DFT results

When orthorhombic Li4K2AsSb (Pmm2, no. 25) is calculated with PBEsol+D3, the theoretical min. direct gap is 0.802 eV.
When rhombohedral Al3ScInN5 (R3m, no. 160) is calculated with LDA, the theoretical min. direct gap is 1.587 eV.
When orthorhombic Pb2CdS3 (Immm, no. 71) (+1.6% (001) biaxial strain, out-of-plane dimension fixed) is calculated with SCAN, the theoretical min. direct gap is 1.520 eV.
We ran HSE06+D3 on rhombohedral AgCaSeBr (R-3m, no. 166) and found that its theoretical min. direct gap is 2.643 eV.
When tetragonal Fr2AsCl5 (I4mm, no. 107) is calculated with HSE06, the theoretical min. direct gap is 4.349 eV.
When monoclinic CdAg2GeTe2Se2 (C2, no. 5) is calculated with GW (G0W0@r²SCAN), the theoretical min. direct gap is 0.613 eV.
We ran HSE06 on C (Fd-3m) (+1.2% uniaxial strain along [111]) and found that its theoretical min. direct gap is 6.692 eV. As measured, unstrained C (diamond, Fd-3m) has a smallest direct gap of 7.02 eV (single crystal, 295 K, reflectance).
We ran rev-vdW-DF2 on cubic InLiCs2Cl6 (Fm-3m, no. 225) (P = 1 GPa) and found that its theoretical min. direct gap is 2.611 eV.
We ran r2SCAN on monoclinic TiZr2HfO8 (Pm, no. 6) and found that its theoretical min. direct gap is 4.077 eV.
When hexagonal zinc telluride (ZnTe) (P6_422, no. 181) (biaxial ε∥ = -1.2%, (11-20) plane) is calculated with DD-r²SCANH, the theoretical min. direct gap is 1.367 eV. In the lab, unstrained ZnTe (F-43m) shows a band gap of 2.26 eV (298 K).
When MgZnS2 (Pna21) (+1% biaxial strain in the (001) plane) is calculated with HISS, the theoretical min. direct gap is 4.464 eV.
When tetragonal ordered Sn0.5Si0.5O2 (I-4, no. 82) is calculated with optB88-vdW, the theoretical min. direct gap is 3.394 eV.
When rhombohedral BiInSe2 (R3m, no. 160) is calculated with mBEEF, the theoretical min. direct gap is 1.013 eV.
We ran r2SCAN on monoclinic ordered Sn0.1Si0.3Ge0.6 (Cm, no. 8) (+3.38% [010]/[100] shear strain) and found that its theoretical min. direct gap is 0.762 eV.
We ran HSE06 on cinnabar-type mercury(II) telluride and found that its theoretical min. direct gap is 1.502 eV. When HgTe (F-43m) is measured, the band gap is 0 eV (a semimetal, at an unstated temperature).
We ran HSE06 on orthorhombic Be3HgS2Se2 (Pmm2, no. 25) (biaxial ε∥ = -0.8%, (001) plane) and found that its theoretical min. direct gap is 2.393 eV.
When trigonal Al2NP (P3m1, no. 156) (P = 3 GPa) is calculated with HSE06, the theoretical min. direct gap is 0.255 eV.
We ran TASK on CuPt-ordered GaAs0.5Sb0.5 (R3m, no. 160) (remark: doubtful: the gap is so narrow that the bands may be crossed or inverted) and found that its theoretical min. direct gap is 0.102 eV. As measured, GaAs0.5Sb0.5 (alloy, F-43m) has a band gap of 0.81 eV.
When tetragonal AlHg2CuSe4 (I-4, no. 82) (in the unit cell of CuHg2AlS4) is calculated with B1WC, the theoretical min. direct gap is 1.189 eV.
When tetragonal TiBa2S2Se2 (I4/mmm, no. 139) is calculated with HSE06, the theoretical min. direct gap is 0.507 eV.
We ran r2SCAN on monoclinic HgNa2SiS3Se (Cm, no. 8) and found that its theoretical min. direct gap is 1.963 eV.
When NaCl-type magnesium telluride (P = 2 GPa) is calculated with HSE06, the theoretical min. direct gap is 3.165 eV. In experiments on MgTe (F-43m) at ambient pressure, the band gap is 3.67 eV (2 K).
When trigonal ZnBeSe2 (P3m1, no. 156) is calculated with HSE06, the theoretical min. direct gap is 3.377 eV.
When Hf3TiO8 (C2/m) (-2.4% biaxial strain in the (001) plane, other dimensions held) is calculated with RS-DDH, the theoretical min. direct gap is 4.767 eV.
We ran HSE06 on tetragonal KRbTe (P4/nmm, no. 129) and found that its theoretical min. direct gap is 2.619 eV.
We ran HSE06 on orthorhombic AlGaInN3 (Cmc2_1, no. 36) and found that its theoretical min. direct gap is 2.606 eV.
We ran vdW-DF3-opt2 on Ba4N2HBr (R-3m) (+0.75% biaxial strain in the (0001) plane) and found that its theoretical min. direct gap is 1.120 eV.
When rhombohedral ordered CdSe0.6Te0.4 (R3m, no. 160) is calculated with TM, the theoretical min. direct gap is 0.358 eV. Experimentally, CdSe0.6Te0.4 (hexagonal, P63mc) has a band gap of 1.55 eV (film, optical absorption).
We ran HSE06 on rhombohedral InZnAsTe (R3m, no. 160) and found that its theoretical min. direct gap is 0.936 eV.
When orthorhombic Zn2LiNaK2Se4 (C222, no. 21) (in the unit cell of K2NaLiZn2Te4) is calculated with HISS, the theoretical min. direct gap is 2.472 eV.
When orthorhombic PbNa2I4 (Cmmm, no. 65) (biaxial ε∥ = +2.4%, (001) plane) is calculated with HSE06, the theoretical min. direct gap is 3.851 eV.
We ran PBEsol on MgCd4O5 (I-4) and found that its theoretical min. direct gap is 0.216 eV.